DFT results

We ran LDA on TaSn2S2Se4 (space group P3m1) and found that its computed electronic band gap is 0.00 eV. We ran r2SCAN+SOC on HfSc2Pt2Ag3 (space group Amm2) (at 5 GPa) and found that its computed electronic band gap is 0.00 eV. We ran PBEsol on TaFeGa5 (space group P4/mmm) and found that its mean atomic volume is 15.0 Å³/atom. When C14H4S12 (space group P-1) (+2% uniaxial strain along [010]) is calculated with rVV10, the mean atomic volume is 15.3 Å³/atom. In experiments on unstrained C14H4S12 (P-1), the volume is 15.67 Å³/atom (292 K, diffraction). We ran HSEsol on RbAlBiH (space group P3m1) and found that its computed electronic band gap is 1.30 eV. When C20H16Br2 (space group P-1) (at 6 GPa) is calculated with HSE06+D3, the computed electronic band gap is 3.63 eV. We ran PBEsol on Ta3W2Co (space group Cmmm) and found that its ΔHf is -0.08 eV atom⁻¹. We ran HSE06 on Pt3Ag5 (space group P4/mmm) and found that its computed electronic band gap is 0.00 eV. We ran HSE06+D3 on SrBi2O4 (space group C2/m) and found that its computed smallest valence-to-conduction band gap at the same k-point is 4.048 eV. When Co3NiAl2 (space group Cm) (+0.8% biaxial strain in the (100) plane) is calculated with HSEsol, the magnetic moment is 0.97 Bohr magnetons per atom. When In5P3As2 (space group C2) is calculated with B1WC, the computed smallest valence-to-conduction band gap at the same k-point is 0.911 eV. As measured, In5P3As2 (alloy, F-43m) has a band gap of 0.93 eV (film, 4 K, photoluminescence). When stillwellite-type SrBPO5 (space group P3221) is calculated with HSE06+BSE, the optical reflectance for 589 nm light is 6.987 % and the refractive index at 589 nm is 1.719. When YVO4 (space group I41/amd) (-2% biaxial strain in the (100) plane) is calculated with SCAN+rVV10, the electron effective mass m* is 1.12 mₑ. When Li2LaNi (space group Cmcm) is calculated with r2SCAN, the ΔHf is -0.03 eV atom⁻¹. When Sc4GaC2Bi (space group P-6m2) is calculated with r2SCAN+rVV10, the ΔHf is -0.77 eV atom⁻¹. When In5AlP2As4 (space group P4mm) (+2% uniaxial strain along [110]) is calculated with PET-OMat-S (machine-learned potential), the mean atomic volume is 22.9 Å³/atom.